Ba2O6TiZr (space group P4/mmm), +1.5% equibiaxial strain in (001) | HSE03 | calculated Eg^dir: 3.400 eV
In2GeSiO7 (space group Cm), -2% uniaxial strain along [010] | DFT (LDA) | calculated Eg^dir: 2.383 eV
tantalum pentoxide (space group Pbam) | DFT-HSE06 | calculated Eg^dir: 4.367 eV [measured: Ta2O5 (Amm2): band gap 4.0 eV (powder, diffuse reflectance)]
Al3As2In3P4 (space group Cm), +0.8% equibiaxial strain in (010) | HSE06@PBE | calculated Eg^dir: 2.056 eV